Simulation summary

At the MS0 level, a La-for-Nb substitution in β-diniobium carbide (x_La = 5.56%) shows a density of states within about 0.4 eV of the Fermi energy of 0.542 states/eV per atom.
According to vdW-DF-cx, orthorhombic La4RuAu3 in Pmm2 (remark: doubtful: it includes the strain energy of another functional's geometry) has an E_form of -0.61 eV atom⁻¹.
According to GGA-PBEsol, a (11-20) slab of Ta3TiC4 (t_film ≈ 8 Å, surface ∥ parent {110}_cubic, outermost Ta → Nb) has a vacuum work function of 3.85 eV.
According to r2SCAN+SOC, cubic Ti4Co7Ge6 in Im-3m has a density of states within about 0.4 eV of the Fermi energy of 0.741 states/eV per atom.
At the PET-OMAD-S (machine-learned potential) level, tetragonal SrCa2Zn2 in P4/mbm (remark: doubtful: it relaxed to a cell whose proportions differ from the given one's by over 8%) shows a C44 of 16.50 GPa and a Poisson's ratio ν_H in the Hill approximation of 0.328.
At the HSE level, a Pb-for-Co substitution in fct CoPt (1 out of 16) (remark: doubtful: the cells may be in different spin or electronic states, so their differences needn't come from the stated change) shows a density of states within about 0.4 eV of the Fermi energy of 0.344 states/eV per atom, an electron spin polarization in an energy window around E_F of -35.58 %, a total spin moment m_s of the cell of 37.08 μ_B and a largest local spin magnetic moment μ_spin of 2.428 μ_B.
According to r2SCAN+rVV10, the (010) surface of SrCrMn2F8 in Cmmm (11.1 Å film) (remark: not the ground state; doubtful: it includes the strain energy of another functional's geometry) has an E_surf of 0.45 J/m².
At the N12-SX level, monoclinic Mg2CdSe3(0 1 0) in Cc (12.7 Å thin film) shows a calculated minimum vertical band gap of 3.203 eV.
According to GGA-PBEsol, the (100) surface of HfAu5 in C2/m (13.2 Å film) has a density of states within about 0.2 eV of the Fermi energy of 0.478 states/eV per atom.
According to r2SCAN+rVV10+SOC, T2-Ta5B2Si has a density of states within about 0.4 eV of the Fermi energy of 0.315 states/eV per atom.
According to GGA-PBEsol, Bi substituting for Ge in orthorhombic MgGeN2 in Pna21 (1 in 8) has a calculated widest band gap in the vicinity of the Fermi level of 1.329 eV and a calculated electronic gap between occupied and empty levels of 0.000 eV. When MgGeN2 (Pna21) is measured, the band gap is 4.28 eV (film, optical transmittance).
According to MACE-MPA-0 (machine-learned potential), CaZnSi2N4 in I-4 has a volume of 11.5 A^3/atom.
According to GGA-PBEsol, Nb substituting for Ta (11-fold site) in Ta5Cu4Ge4 in P-1 (1 in 10) has a density of states within about 0.4 eV of the Fermi energy of 0.305 states/eV per atom.
According to r2SCAN+rVV10, the (110) surface of Mn2FePdNi2 in P4mm (7.7 Å film) has a density of states within about 0.2 eV of the Fermi energy of 0.480 states/eV per atom, an electron spin polarization in an energy window around E_F of -44.18 % and a largest local spin magnetic moment μ_spin of 4.266 μ_B.
According to GGA-PBEsol, orthorhombic VIr2Al8(0 0 1) in Immm (5.5 Å thin film) has a vacuum work function of 4.56 eV.
At the r²SCAN level, LaIrGeN in P4/nmm shows a length of lattice vector a of 4.064 Å, a unit cell dimension c of 8.467 Å, a theoretical density of 9.923 g/cm3, an average nearest-neighbor distance of 2.137 Å and a shortest nearest-neighbor distance of 1.885 Å.